Simulation summary

formula  symmetry  method  remark  result  experiment
half-Heusler TiNiSn  -  r2SCAN+D3  -  second-order elastic constant C33 257 GPa; second-order elastic constant C44 75.3 GPa; second-order elastic constant C66 75.3 GPa  -
BaV2O5(SeO3)  Pnma  revPBE+D3  -  volume 14 Å³/atom  volume 14.02 Å³/atom (296 K, diffraction)
Cr3C2  Pnma  vdW-DF-cx  -  volume 9 Å³/atom  volume 9.02 Å³/atom (diffraction)
B33 HfPt  Cmcm  HSE06  -  volume 18 Å³/atom  HfPt (Pm-3m): volume 16.85 Å³/atom (diffraction)
GdVO4  I41/amd  LAK  -  bulk modulus 134 GPa  bulk modulus 114.6 GPa (powder, ultrasonic measurements)
rock-salt BaS  Fm-3m  BEEF-vdW  -  effective isotropic shear modulus μ 24.2 GPa; isotropic Young's modulus 60.4 GPa; orientation-averaged Poisson's ratio 0.249; second-order elastic constant C11 87.6 GPa; second-order elastic constant C12 16.2 GPa; second-order elastic constant C13 16.2 GPa  -
C14 NbMn2  -  r2SCAN+rVV10  -  Nb spin moment 0.00 μB; Mn spin moment 2.91 μB  -
PrLuSe3  Cmcm  OFR2  -  volume 26 Å³/atom  volume 25.67 Å³/atom (193 K, diffraction)
otavite (CdCO3)  R-3c  r2SCAN  -  cell length a 4.942 Å; c 16.292 Å  a = 4.923, c = 16.287 Å (calcite type)
delafossite CoPdO2  -  BLYP  -  bulk modulus 181 GPa  bulk modulus 224 GPa (delafossite, 3rd-order Birch-Murnaghan fit, high-pressure XRD)
layered perovskite Sr2RuO4  -  HSE06+D3  -  computed direct band gap 1.64 eV  -
Ti2AlN  P63/mmc  PET-OMat, Reuss's bound at 300 K, on a structure that the potential relaxed and DFT didn't  -  bulk modulus 136 GPa  bulk modulus 169 GPa (MAX phase)
orthorhombic YTiO3  -  HSEsol  without LO-TO splitting  ω_max(Γ) 685 cm^-1  highest zone-centre phonon 650 cm⁻¹ (single crystal, 80 K, polarized Raman scattering)
L12 Mn3Ir  -  AM05  -  cell length a 3.610 Å  a = 3.82 Å (cubic, paramagnetic state)
spinel ZnGa2O4  Fd-3m  RPBE  -  formation energy per atom -1.6 eV atom⁻¹  -
berthierite (FeSb2S4)  -  LDA  -  Fe spin moment 0.00 μB  -